Computed values

Compound & Space group & Theory & Remark & Result & measured \\
\hline
YNiSi3 & Cmmm & B3LYP & - & Debye temperature θ$_{D}$ 548 K & Debye temperature = 466 K (orthorhombic Cmmm, single crystal, calorimetric, thermal relaxation calorimetry) \\
zinc-blende MgS & - & HSE06+D3 & - & ΔH$_{f}$ -1.60 eV atom⁻¹ & MgS (rock-salt, Fm-3m): formation enthalpy = -351 kJ/mol (298 K) \\
α-Li$_{3}$BO$_{3}$ & - & RPBE & of the electrons alone, at long wavelengths & refractive index (RI) 1.61; refractive index anisotropy (Δn) 0.0830 & - \\
BaNiF$_{4}$ & Cmc2$_{1}$, No. 36 & HSE06+D3 & - & volume per atom 14.4 A^3/atom & volume = 14.59 Å³/atom (296 K, diffraction) \\